[a learned potential, on a structure that the potential relaxed and DFT didn't] IrAuBe2 in Fm-3m: volume by a learned potential, on a structure that it relaxed and DFT didn't = 11.33 Å³ per atom, formation energy by a learned potential, on a structure that it relaxed and DFT didn't = -0.333 eV per atom, energy above rivals by a learned potential, on a structure that it relaxed and DFT didn't = 121 meV per atom
[a learned potential, on a structure that the potential relaxed and DFT didn't] WP₂ in Pnma, no. 62: volume by a learned potential, on a structure that it relaxed and DFT didn't = 14.98 Å³ per atom, formation energy by a learned potential, on a structure that it relaxed and DFT didn't = -0.334 eV per atom, energy above rivals by a learned potential, on a structure that it relaxed and DFT didn't = 84 meV per atom; vs experiment: WP2 (Cmc21): volume 14.64 Å³/atom (diffraction)